{"compound": "rhombohedral GeSe", "method": "DFT-PBEsol", "remark": "without LO-TO splitting", "top zone-centre optical mode [cm-1]": 127, "observed": "GeSe (gamma, hexagonal layered, P63mc): highest zone-centre phonon = 269 cm⁻¹ (Raman spectroscopy)"}
{"compound": "hexagonal ordered GaTe₀.₅Se₀.₅", "space_group": "P-6m2", "system": "pressure: 2 GPa", "method": "MACE-MPA-0+D3(BJ) (machine-learned potential)", "remark": "without LO-TO splitting", "top zone-centre optical mode [cm-1]": 281}